Simulation summary

Calculations on Ba2SnTiO6 in Amm2 (+1.5% uniaxial strain along [001], other dimensions held) with PBE yield an electron effective mass m* of 0.45 m₀.
With Tersoff (force field), we obtain for silica in P6222, no. 180 (+1.5% biaxial strain in the (0001) plane) a strain energy per atom of 2.089 meV per atom and a ⟨σ∥⟩ (tension positive) of 1.568 GPa.
With PBE, we obtain for Cd3Zn3STe5 in Pmmm, no. 47 a ρ_calc of 6.594 g/cc, an average distance from each atom to its closest neighbor of 2.858 Å, a lattice parameter along the a axis of 4.039 Å, a b of 5.957 Å, a unit cell dimension c of 12.60 Å and an average distance from the Zn site to its 6 nearest neighbors of 2.936 Å.
Calculations on AlPtCoTi in P4mm, no. 99 with PBEsol (remark: without LO-TO splitting) yield a highest Γ-point phonon frequency of 397 cm-1.
With r²SCAN, we obtain for Au2Hf in I4/mmm, no. 139 (at 4 GPa) a lowest q = 0 optical phonon frequency ν_opt (minus sign if imaginary) of 100.6 cm-1.
Calculations on ZnPbSSe in P3m1, no. 156 with PBEsol yield a ρ_calc of 5.822 g/cc, an average distance from each atom to its closest neighbor of 2.540 Å, a lattice parameter along the a axis of 4.036 Å, a unit cell dimension c of 15.51 Å and an average distance from the Pb site to its 4 nearest neighbors of 2.839 Å.
Calculations on WMo3N4 in Fmm2 with PET-MAD-S 1.6 (machine-learned potential) yield a lowest q = 0 optical phonon frequency ν_opt (minus sign if imaginary) of 94.45 cm-1.
With SCAN, we obtain for VTi2WO8 in C222, no. 21 (+3.6% uniaxial strain along [010]) a net spin moment of 0.24 μB/atom.
With AM05, we obtain for zirconium silicate in Cmmm, no. 65 an average volume per atom of 10.3 Å3/atom. When ZrSiO4 (I41/amd) is measured, the volume is 10.95 Å³/atom (diffraction).
Calculations on sodium yttrium fluoride in R-3m, no. 166 with PBEsol yield an electron effective mass m* of 0.57 m₀.
Calculations on HgCd3S2Se2 in Pmm2, no. 25 (-1.5% biaxial strain in the (100) plane) with MACE-MPA-0 (machine-learned potential) yield a strain energy per atom of 2.679 meV per atom and a ⟨σ∥⟩ (tension positive) of -1.005 GPa.
With PBEsol, we obtain for half-Heusler BiCuMg in F-43m, no. 216 an average volume per atom of 21.2 Å3/atom.
With Stillinger-Weber (force field), we obtain for Cd5S2SeTe2 in I-4m2 (-1.2% uniaxial strain along [001]) an average volume per atom of 28.7 Å3/atom.
Calculations on bcc tin in Im-3m, no. 229 with LDA (remark: doubtful) yield a total energy with respect to the Pm-3m structure of -3.30 meV per atom.
Calculations on Al4AsP3 in P-43m, no. 215 (+1.5% biaxial strain in the (111) plane, other dimensions held) with GW (G0W0@PBE) yield a calculated band gap Eg of 1.88 eV.
Calculations on SiGe in P3m1, no. 156 (+1% uniaxial strain along [1-100]) with Tersoff (force field) yield an average volume per atom of 21.4 Å3/atom.
Calculations on LaH2F in P6/mmm, no. 191 with PW91 yield a Voigt–Reuss–Hill shear modulus of 22.71 GPa, a Young's modulus (Voigt–Reuss–Hill average) of 60.06 GPa, a second-order elastic constant C11 of 104.3 GPa, a second-order elastic constant C12 of 28.70 GPa and a second-order elastic constant C13 of 9.01 GPa.
Calculations on ReMoSSe3 in P3m1, no. 156 with PBE (remark: doubtful: it includes the strain energy of another functional's geometry) yield a formation energy per atom of -0.40 eV/atom.
With PBEsol, we obtain for Sn2Cu2AuAg3 in Amm2, no. 38 (at 15 GPa) a lattice parameter along the a axis of 4.471 Å, a b of 5.684 Å, a unit cell dimension c of 9.609 Å, a ρ_calc of 12.04 g/cc, an average distance from each atom to its closest neighbor of 2.716 Å and a distance from silver to the closest atom in its first coordination shell of 2.716 Å.
Calculations on CdHg2Se3 in P3m1 with LAK yield an average volume per atom of 31.1 Å3/atom.
Calculations on TiZrBa2O6 in Fm-3m, no. 225 (+1.5% uniaxial strain along [110], other dimensions held) with PBEsol (remark: doubtful: the result may have an error that comes from the set-up or the analysis) yield an electron effective mass m* of 0.60 m₀.
With PBEsol, we obtain for TiZrHfN3 in P3m1, no. 156 (+1.6% biaxial strain in the (0001) plane, other dimensions held) a density of states within about 0.4 eV of the Fermi energy of 0.354 states/eV per atom, a strain energy per atom of 10.95 meV per atom and a ⟨σ∥⟩ (tension positive) of 9.528 GPa.
Calculations on Au2PtSnO4 in P-3m1 with WC yield an average volume per atom of 14.9 Å3/atom.
With PBEsol, we obtain for PaYO4 in I41/amd, no. 141 a static dielectric constant of 22.3.